formula, space group, method, remark, V/N [Å³ per atom], measured
NiFe2Mn, "P4mm, No. 99", MEAM (force field), -, 12, -
ordered Ti0.75Zr0.25O2, "Amm2, No. 38", AM05, -, 11, -
ordered Cd0.5Hg0.5Se0.5Te0.5, "R3m, No. 160", PET-OMat-S (machine-learned potential), -, 34, -
Au2Ga3Ba, "P-3m1, No. 164", PET-OMAD-S (machine-learned potential), -, 22, -
GaAl2ScO6, "Cm, No. 8", PBEsol, -, 10, -
SnHfS2Se2, "Pm, No. 6", PBE+D3(BJ), -, 24, -
Ga3PAs2, "P6_3mc, No. 186", PET-MAD-S 1.6 (machine-learned potential), -, 22, -
ordered Hf0.5Ti0.5O2, "P2/c, No. 13", optB88-vdW, -, 13, -
Al6MoTi, "P-1, No. 2", EAM (force field), -, 17, -
Al2LaGe2, "P-3m1, No. 164", PET-OMAD-S (machine-learned potential), -, 22, volume 22.43 Å³/atom (diffraction)
GaBNAs, "P-6m2, No. 187", PBEsol+D3(BJ), -, 15, -
PtTe2, P-3m1, PBEsol, -, 24, volume 24.43 Å³/atom (diffraction)
CaMgO2 (calcium magnesium dioxide), "P4/mmm, No. 123", rigid-ion Morse (force field), -, 12, -
α-titanous chloride, -, r2SCAN+D3(BJ), "doubtful: the run may have ended in a false, metastable or unconverged electronic or spin state", 22, volume 24.04 Å³/atom (diffraction)
Ta3NbW4, Pmmm, optB88-vdW, -, 17, -
icosahedral boron arsenide (B6As), -, PBEsol, -, 9, -